Computed values

## Lu1 O6 Sb1 Sr2 in Fm-3m, No. 225
HSE06 hybrid DFT results
calculated direct gap E_g^dir: 5.43 eV

## Al1 Ga3 O6 in R3, No. 146
HSE06 hybrid DFT results
calculated direct gap E_g^dir: 5.45 eV
expt.: Al0.5Ga1.5O3 (alloy, monoclinic beta, C2/m): band gap 5.15 eV (film, XPS energy loss onset)

## Br1 C1 N4 Rb3 in P1, No. 1
HSE06 hybrid DFT results
calculated direct gap E_g^dir: 6.14 eV

## Hf2 O6 Si1 in Imm2, No. 44
HSE06 hybrid DFT results
calculated direct gap E_g^dir: 5.24 eV

## Ag1 In1 Te2 in Pmc21, No. 26
HSE06 hybrid DFT results
calculated direct gap E_g^dir: 0.77 eV
theoretical density: 5.78 g cm⁻³
energy above the convex hull of competing phases: 8 meV/atom
expt.: Ag1 In1 Te2 (I-42d): smallest direct gap 1.12 eV (300 K, absorption); Ag1 In1 Te2 (chalcopyrite, I-42d): density 6.12 g/cm³ (X-ray)

## Cl1 I1 O2 Sb2 in C2/m, No. 12
HSE06 hybrid DFT results
calculated direct gap E_g^dir: 3.22 eV

## Cd1 Cs1 Lu1 Te3 in Cmcm, No. 63
HSE06 hybrid DFT results
calculated direct gap E_g^dir: 2.27 eV

## I4 K2 Te1 in P4/mmm, No. 123, non-spin-polarized
r2SCAN meta-GGA results
calculated direct gap E_g^dir: 1.10 eV